{"formula": "NaTh2O3F3", "sg": "#143", "xc": "HSE06 hybrid DFT", "calculated band gap [eV]": 5.97}
{"formula": "Na2Ba3C6S4", "sg": "#166", "xc": "HSE06 hybrid DFT", "calculated band gap [eV]": 0.00}
{"formula": "elpasolite cesium sodium gadolinium chloride", "xc": "GGA-PBE", "calculated band gap [eV]": 2.93}
{"formula": "ZnMnS2", "sg": "P3m1", "xc": "HSE06 hybrid DFT", "calculated band gap [eV]": 3.33}
{"formula": "Ca2YTaO6", "sg": "#148", "xc": "HSE06 hybrid DFT", "calculated band gap [eV]": 5.66}
{"formula": "Ca2Ga2O5", "sg": "#46", "xc": "HSE06 hybrid DFT", "calculated band gap [eV]": 4.02}
{"formula": "K2PdBr4Cl2", "sg": "#139", "xc": "HSE06 hybrid DFT", "calculated band gap [eV]": 1.19}
{"formula": "K3Hg2Bi3", "sg": "#63", "xc": "r2SCAN+rVV10", "calculated band gap [eV]": 0.00}
{"formula": "U4RhGa12", "sg": "Im-3m", "xc": "r2SCAN meta-GGA", "calculated band gap [eV]": 0.00}
{"formula": "Pm2Pd6B", "sg": "#123", "xc": "r2SCAN meta-GGA", "remark": "4f levels left out", "calculated band gap [eV]": 0.00}
{"formula": "Mn(OH)4", "sg": "Pc", "xc": "r2SCAN+rVV10", "calculated band gap [eV]": 1.69}
{"formula": "K2Ta3Se9", "sg": "#8", "case": "spin-restricted", "xc": "r2SCAN meta-GGA", "calculated band gap [eV]": 0.00}
{"formula": "Zr3MoO9", "sg": "#147", "xc": "r2SCAN+rVV10", "calculated band gap [eV]": 4.47}
{"formula": "La2MnCrO6", "sg": "#2", "xc": "HSE06 hybrid DFT", "calculated band gap [eV]": 2.60}
{"formula": "TaReTe4", "sg": "#7", "xc": "HSE06 hybrid DFT", "calculated band gap [eV]": 1.05}
{"formula": "Cu2S", "sg": "C2/c", "measured": "Cu2S (chalcocite, P21/c): band gap 1.2 eV (direct)", "xc": "HSE06 hybrid DFT", "calculated band gap [eV]": 0.81}
{"formula": "Li3UO4", "sg": "#139", "xc": "r2SCAN meta-GGA", "calculated band gap [eV]": 1.47}
{"formula": "Y2Ge2O7", "sg": "C2/m", "xc": "HSE06 hybrid DFT", "calculated band gap [eV]": 5.90}
{"formula": "Rh3TeBr7", "sg": "#156", "xc": "G0W0 with spin-orbit coupling", "calculated band gap [eV]": 1.96}
{"formula": "TlLuYF7", "sg": "Cmcm", "xc": "HSE06 hybrid DFT", "calculated band gap [eV]": 6.57}
{"formula": "Na2BeSiO4", "sg": "Pc", "xc": "DD-r2SCANH", "calculated band gap [eV]": 8.95}
{"formula": "Co2Be7Si2", "sg": "Cm", "xc": "GGA-PBE", "calculated band gap [eV]": 0.00}
{"formula": "Fe2Al3S7", "sg": "#1", "xc": "HSE06 hybrid DFT", "calculated band gap [eV]": 2.10}
{"formula": "Ag2TeSe2S", "sg": "#9", "xc": "DD-r2SCANH with spin-orbit coupling", "calculated band gap [eV]": 1.69}
{"formula": "K3Fe4S6", "sg": "C2/m", "xc": "r2SCAN meta-GGA", "calculated band gap [eV]": 1.00}
{"formula": "CuNbBr6", "sg": "#1", "xc": "HSE06 hybrid DFT", "calculated band gap [eV]": 2.14}
{"formula": "Nb3Rh", "sg": "Pm-3n", "measured": "band gap 0 eV (a metal, no gap)", "xc": "GGA-PBE", "calculated band gap [eV]": 0.00}
{"formula": "SbPH3Cl3", "sg": "#11", "xc": "r2SCAN+D4", "calculated band gap [eV]": 3.40}
{"formula": "BaCaSb", "sg": "#62", "xc": "HSE06 hybrid DFT", "calculated band gap [eV]": 0.00}
{"formula": "ZrTa5B4C4", "sg": "#166", "xc": "r2SCAN meta-GGA", "calculated band gap [eV]": 0.00}
{"formula": "Sr2CaBr6", "sg": "#14", "xc": "HSE06 hybrid DFT", "calculated band gap [eV]": 5.73}
{"formula": "SrLu2SnO6", "sg": "#4", "xc": "HSE06 hybrid DFT", "calculated band gap [eV]": 5.44}